First-principles data

With DFT (r2SCAN), we obtain for TiMo(PO4)3 [Cc] a ΔH_f of -2.48 eV atom⁻¹. With fully quasi-harmonic phonons in HSE06 (with r2SCAN's k-mesh correction), we obtain for YbBr2 [Pbcn] a HSE06 fully quasi-harmonic mean linear CTE at room temperature of 17.2 ppm/°C. Calculations on TaW7 [P4/mmm] with optB86b-vdW yield a theoretical density of 18.96 g cm⁻³, an energy above the lowest-energy combination of other phases of 0 meV/atom and an electronic density of states at the Fermi level N(E_F) of 0.34 per eV per atom. With AMSET without the carriers' screening of phonons (r2SCAN's bands fitted to HSE06's, with spin-orbit coupling), we obtain for Hg4BeIn2Te8 [I-4m2] an electron mobility at room temperature (AMSET) of 314 cm2/V·s, an n-type PF_max at room temperature calculated with AMSET of 2.6 μW/(cm K²), an AMSET thermopower at n = 10¹⁹ cm⁻³ and T = 300 K of -81 μV/K, a peak n-type ZT at room temperature with an assumed lattice thermal conductivity of 0.07, an AMSET electron mobility along the second-best axis at room temperature of 329 cm2/V·s and an electron POP scattering rate at room temperature (undoped crystal) of 47.8 per ps. Experimentally, ZrGe2 (Cmcm) has a volume of 17.78 Å³/atom (diffraction). With DFT (PBEsol), we obtain for ZrGe2 [Cmcm] an average volume per atom of 17.8 Å^3/atom. With DFT (r2SCAN), we obtain for Sr2Fe3O3Se2 [Pbam] (remark: without scattering by spins) a κ_lat along the a axis at room temperature from the phonon Boltzmann equation in r2SCAN of 2.02 W/(m K), a BTE-calculated b-direction phonon thermal conductivity κ_ph at room temperature in r2SCAN of 1.33 W/(m K), a c-axis lattice thermal conductivity at room temperature from the Boltzmann transport equation with r2SCAN of 3.65 W/(m K), a mean κ_lat at room temperature with no phonon–isotope scattering (r2SCAN phonon BTE) of 2.35 W/(m K) and a r2SCAN-BTE phonon thermal conductivity at room temperature, maximised over all directions of 3.65 W/(m K). Measurements on TbCu2In (Fm-3m) find a volume of 18.10 Å³/atom (diffraction). With DFT (r2SCAN), we obtain for Heusler TbCu2In an average volume per atom of 17.9 Å^3/atom. With an independent-particle absorption spectrum (r2SCAN, shifted to HSE06's gap), we obtain for Hg2CdTe3 [Cc] a calculated absorption onset offset E_onset − E_g of 0.04 eV, a birefringence Δn at 589 nm of 0.060 and a 589 nm refractive index of 3.52. With DFT (r2SCAN), we obtain for PbZn2SiN4 [Pmn21] a ΔH_f of -0.28 eV atom⁻¹. Calculations on Ni3Hg2S2 [R-3m] with DFT (r2SCAN) yield a total magnetic moment per atom of 0.00 μ_B/atom. With r2SCAN+rVV10, we obtain for LaFeSi [P4/nmm] a theoretical density of 6.06 g cm⁻³, an energy above the lowest-energy combination of other phases of 67 meV/atom, an atomisation energy per atom of 5.14 eV atom⁻¹ and an electronic density of states at the Fermi level N(E_F) of 0.73 per eV per atom. Calculations on HgIn4Te3 [C2/m] with r2SCAN+rVV10 yield a ΔH_f of -0.23 eV atom⁻¹.